Simulation summary

PET-MAD-S 1.6 (machine-learned potential) gives rock-salt PbTe (space group Fm-3m, no. 225) an atomic volume of 35.1 Å^3/atom. Experimentally, it has a volume of 29.18 Å³/atom (diffraction).
revPBE predicts that TaNbN2 (space group Imm2) has an atomic volume of 11.1 Å^3/atom.
BLYP predicts that Li₂AgBr₃ (space group C2/m, no. 12) has an atomic volume of 23.9 Å^3/atom.
GGA-PBE predicts that Nb₄TiC₂N₃ (space group P-6m2, no. 187) has an atomic volume of 11.0 Å^3/atom.
r²SCAN gives CuPt-ordered InGaSb2 (space group R3m) an atomic volume of 31.8 Å^3/atom.
SevenNet-0 (machine-learned potential) predicts that Sr₂HfTaO₆ (space group I4/m, no. 87) has an atomic volume of 13.7 Å^3/atom.
MACE-MPA-0 (machine-learned potential) predicts that rock-salt RbCl has an atomic volume of 37.0 Å^3/atom. Measurements on RbCl (Fm-3m) find a volume of 35.63 Å³/atom (diffraction).
PET-OMat-S (machine-learned potential) predicts that Na2Cu2SeTe (space group P4mm) has an atomic volume of 21.1 Å^3/atom.
revPBE predicts that NbC2 (space group P6/mmm) has an atomic volume of 9.2 Å^3/atom.
r2SCAN+rVV10 gives CuSe (space group P4/nmm) (+0.8% uniaxial strain along [110]) an atomic volume of 18.9 Å^3/atom. Experiment gives unstrained CuSe (P63/mmc) a volume of 19.31 Å³/atom (diffraction).
SevenNet-l3i5 (machine-learned potential) gives Ag₂Cu₂Al₃ (space group I4mm, no. 107) (under biaxial strain of +1% in the (001) plane) (remark: doubtful: it relaxed to a cell whose proportions differ from the given one's by over 8%) an atomic volume of 15.3 Å^3/atom.
WC gives InAlSb2 (space group R3m) an atomic volume of 32.3 Å^3/atom.
GGA-PBE predicts that AgNbO3 (space group C2/c) has an atomic volume of 17.2 Å^3/atom. When AgNbO3 (Pbcm) is measured, the volume is 12.15 Å³/atom (292 K, diffraction).
GGA-PBE predicts that LiNi2InF8 (space group I422) has an atomic volume of 11.5 Å^3/atom.
PET-OMAD-S (machine-learned potential) gives TiPtSiGe (space group Pmc21) (+3% biaxial strain in the (001) plane) (remark: doubtful: it relaxed to a cell whose proportions differ from the given one's by over 8%) an atomic volume of 15.8 Å^3/atom.
LDA predicts that Hf2W2N5 (space group C2/m) (+1.5% biaxial strain in the (001) plane) has an atomic volume of 11.2 Å^3/atom.